Computed values

Crystal	Space group	Method	Volume [Å³ per atom]	experiment
Ta4RhGa	I422	HSE06	16.9	-
AgHgSI	No. 19	HSE06	31.3	AgHgSI (Pmma): volume 29.06 Å³/atom (diffraction)
Cu2GeTeSe2	No. 36	PBEsol	22.7	-
ordered Cs0.5K0.5S0.5Se0.5	No. 156	SevenNet-0 (machine-learned potential)	38.2	-